Computed values

| crystal | space group | method | theoretical electronic band gap [eV] | experimental value |
|---|---|---|---|---|
| RaMnP2O7 | P-1 | HSE | 5.37 | - |
| Cs2ThBr6 | Fm-3m | HSE | 5.25 | - |
| C16H16N4O | P-1 | HSE | 3.06 | - |
| β-FeP4 | C2/c | HSE | 1.73 | FeP4 (monoclinic, P21/c): band gap 0.32 eV (300 K, thermal gap, twice the resistivity activation energy, resistivity vs temperature) |
| Tl2LaPuS4 | P2/m | HSE | 2.45 | - |
| Ba2ScVO6 | Fm-3m | r²SCAN | 1.67 | - |
| Hg3(BO3)2 | R-3c | r2SCAN+rVV10 | 2.93 | - |
| Ba2Nb2TeO10 | Pbca | r²SCAN | 3.88 | - |
| C14H14O2S2 | C2/c | HSE | 3.95 | - |
| La2CoIr | Amm2 | r²SCAN | 0.00 | - |
| C15H10ClNO | P-1 | r2SCAN+rVV10 | 3.29 | - |
| LaYS3 | Pnma | r2SCAN+rVV10 | 2.64 | LaYS3 (P21/m): band gap 2.0 eV (at an unstated temperature) |
| CoIrPt | I4mm | r²SCAN | 0.00 | - |
| FrTe2O6 | R-3m | HSE | 1.47 | - |
| LiMnO(PO4) | P-1 | HSE | 2.75 | - |
| BaSrNCl | R-3m | HSE | 2.36 | - |